How well do first-principles methods describe CsCuHfS3 (Cmcm)?

Band gap. Calculations give 0.97 eV with r2SCAN+rVV10, 1.67 eV with HSE, 0.77 eV with GGA-PBE, 1.00 eV with r²SCAN and 2.06 eV with an optimally tuned hybrid with spin-orbit coupling. Experiment gives 1.7 eV (powder, diffuse reflectance).